First-principles data

[DFT (PBE)] delafossite cuprous ferrite (remark: without LO-TO splitting): ω_max(Γ) = 619 1/cm; vs expt.: highest zone-centre phonon = 692 cm⁻¹ (delafossite 3R rhombohedral, single crystal, 300 K, polarized micro-Raman)
[rev-vdW-DF2] NiWO4 [P2/c]: atomic volume = 10.6 A^3/atom; vs expt.: volume = 10.65 Å³/atom (diffraction)
[DFT (PBE)] alpha-CdSO4 [Pmn21]: ΔEf = -1.34 eV per atom; vs expt.: formation enthalpy = -933.4 kJ/mol (single crystal, 298 K)
[B3LYP] rock-salt scandium nitride: unit-cell edge length a = 4.522 Å; vs expt.: a = 4.496 Å (face-centred cubic)
[DFT (PBE)] Dy-211 (CuDy2BaO5): electronic contribution to the dielectric constant = 6.46
[HSE06+D3] tetragonal BiOCl [P4/nmm]: ΔEf = -1.35 eV per atom; vs expt.: formation enthalpy = -366.9 kJ/mol (tetragonal, 298 K)
[r2SCAN0] KSb5S8 [Pc]: atomic volume = 27.4 A^3/atom
[rVV10] L12 trinickel aluminide: longitudinal sound velocity = 6.36 km s⁻¹, transverse sound velocity = 3.43 km s⁻¹, Debye temperature (ΘD) = 495 K; vs expt.: Debye temperature = 462 K (from elastic constants, from measured elastic constants)